## Ga₃AlN₄ (Pm, #6)
G0W0@r2SCAN results
calculated G₀W₀ quasiparticle gap to which the spectrum is aligned: 4.13 eV
calculated QP gap at the G0W0 level: 4.13 eV
measured: Ga3AlN4 (alloy, P63mc): band gap = 3.95 eV (film, 106 nm, 300 K, spectroscopic ellipsometry)

## Zn2CoTeO6 (C2/c)
r2SCAN+U results
bulk modulus: 132 GPa